First-principles data

At the PBEsol level, monazite samarium orthophosphate shows a static dielectric constant κ of 11.6. In the lab, it shows a static permittivity of 11.1 (ceramic, at microwave frequency).
According to G₀W₀@PBE, cubic silicon nitride (at the r2SCAN geometry) has a theoretical VBM–CBM gap of 5.21 eV. Experiment gives Si3N4 (Fd-3m) a band gap of 4.8 eV (c (cubic)).
At the HSEsol level, tetragonal Na5Al3F14 [No. 128] shows a theoretical VBM–CBM gap of 9.12 eV.
At the CAM-B3LYP level, CsTbCdSe3 [Cmcm] (on the r2SCAN+rVV10 structure) (remark: 4f levels left out) shows a theoretical VBM–CBM gap of 5.68 eV. Experiment gives it a band gap of 2.67 eV (single crystal, (010) face).
At the BLYP level, orthorhombic diantimony tetroxide [No. 33] shows a ΔEf of -1.26 eV atom⁻¹. In experiments on it, the formation enthalpy is -907.5 kJ/mol for Sb2O4 (cervantite, 298.15 K).
According to PBEsol, B2 TiCo has a c33 of 254 GPa, a c44 of 66.5 GPa and a c66 of 66.5 GPa. In the lab, it shows a C44 of 68 GPa (rectangular parallelepiped resonance).
According to optB86b-vdW, orthorhombic vanadium(III) oxide chloride [No. 59] has a ΔEf of -1.98 eV atom⁻¹. As measured, it has a formation enthalpy of -607 kJ/mol (298.15 K).
According to r²SCAN, hauerite (MnS2) [Pa-3] has a ΔEf of -0.72 eV atom⁻¹. As measured, it has a formation enthalpy of -223.8 kJ/mol (hauserite, 298.15 K).
At the MS2 level, C15 ZrV2 shows a ΔEf of 0.07 eV atom⁻¹.
According to vdW-DF3-opt2, chalcopyrite copper aluminium diselenide has a ΔEf of -0.63 eV atom⁻¹.
At the HSE06 level, triclinic Rb2In2(Te4O10)(TeO3)2 [No. 2] shows a volume of 18.1 Å^3/atom. In the lab, it shows a volume of 17.27 Å³/atom (298 K, diffraction).
At the PBE0 level, CrAs [Pnma] shows a shear modulus (isotropic average) of 70.4 GPa, an isotropic modulus of elasticity E of 172 GPa, an effective isotropic Poisson ratio of 0.221, a c11 of 186 GPa, a c12 of 66.4 GPa and a c13 of 65.8 GPa.
At the PBE+D3 level, orthorhombic cesium triborate [No. 19] shows a ΔEf of -2.45 eV atom⁻¹.
At the PBE+D3 level, lithium fluoride shows a c33 of 132 GPa, a c44 of 64.1 GPa and a c66 of 64.1 GPa. Measurements on it find a C44 of 63.64 GPa (NaCl type, single crystal, 298 K, adiabatic).
At the revTPSS level, orthorhombic dicalcium cuprate [No. 71] shows an a-axis lattice constant of 3.246 Å, a unit cell dimension b of 3.797 Å and a c lattice constant of 12.129 Å. In experiments on Ca2CuO3 (Immm), a = 3.259, b = 3.779, c = 12.239 Å (diffraction, on the paper's own axes).
At the r²SCAN+rVV10 level, cubic cobalt triantimonide [No. 204] shows a ΔEf of -0.15 eV atom⁻¹. As measured, it has a formation enthalpy of -66 kJ/mol (298 K, thermochemical tables).
According to PBE, YVO4 [I41/amd] (remark: the highest of several in any direction) has a zone-centre longitudinal optic mode frequency of 927 cm⁻¹.
According to r²SCANh, Heusler Ni2HfAl [No. 225] has a volume of 13.7 Å^3/atom.
According to rVV10, forsterite (Mg2SiO4) [Pnma] has a shear modulus (isotropic average) of 76.0 GPa, an isotropic modulus of elasticity E of 189 GPa, an effective isotropic Poisson ratio of 0.243, a c11 of 190 GPa, a c12 of 69.4 GPa and a c13 of 64.6 GPa. In the lab, it shows a shear modulus of 81 GPa (olivine, 298 K), a Young's modulus of 198 GPa (296 K, from the bulk modulus and Poisson's ratio measured by Chung) and a Poisson's ratio of 0.239 (orthorhombic, polycrystal, 293 K).
According to PBE+D3, orthorhombic Cd4P2I3 [No. 61] has a ΔEf of -0.33 eV atom⁻¹.
According to BEEF-vdW, B2 YIr [No. 221] has an a-axis lattice constant of 3.443 Å. In the lab, YIr (Pm-3m) shows a = 3.4 Å.
At the PBE+D3 level, hexagonal LaOs2 [No. 194] shows a volume of 18.9 Å^3/atom. In experiments on LaOs2 (Fd-3m), the volume is 19.29 Å³/atom (diffraction).
According to RPBE, orthorhombic barium magnesium fluoride [No. 36] has a ΔEf of -3.59 eV atom⁻¹.
According to r²SCAN+D4, tetragonal Ba3InS4Cl [No. 140] has a ΔEf of -2.13 eV atom⁻¹.
According to LDA, zinc-blende boron phosphide has a theoretical smallest direct gap of 3.43 eV. As measured, BP (F-43m) has a smallest direct gap of 4.25 eV (film, photo- and electroreflectance).
At the HSE06 level, orthorhombic yttrium orthoaluminate [No. 62] shows a volume of 10.1 Å^3/atom. In experiments on YAlO3 (P63/mmc), the volume is 12.34 Å³/atom (diffraction).
According to HSE06, Reuss's bound, as under hydrostatic pressure, monoclinic lithium azide [No. 12] has an incompressibility of 29 GPa. Measurements on LiN3 (C2/m) find a bulk modulus of 19.1 GPa (equation of state).
According to PBE0, orthorhombic LaGaO3 [Pnma] has an a-axis lattice constant of 5.507 Å, a unit cell dimension b of 7.782 Å and a c lattice constant of 5.505 Å. When it is measured, a = 5.493 Å (powder XRD, on the paper's own axes).
At the optB86b-vdW level, PbCl2-type ThS2 [Pnma] shows a volume of 22.2 Å^3/atom. When it is measured, the volume is 22.25 Å³/atom (diffraction).
According to r²SCAN+D3, spinel ZnCr2S4 [Fd-3m] (remark: D3 may have made this false; the highest of several; with HSE06's ε∞) has a zone-centre longitudinal optic mode frequency of 399 cm⁻¹.
At the B3LYP level, orthorhombic antimony(III) fluoride [No. 40] shows an a-axis lattice constant of 7.205 Å, a unit cell dimension b of 7.830 Å and a c lattice constant of 5.244 Å. In the lab, SbF3 (Ama2) shows a = 7.26, b = 7.46, c = 4.95 Å (diffraction, on the paper's own axes).
At the vdW-DF2 level, L21 Ru2TiSi shows an a-axis lattice constant of 6.119 Å. Measurements on Ru2TiSi (Fm-3m) find a = 5.96 Å (L2_1, powder, XRD Rietveld refinement).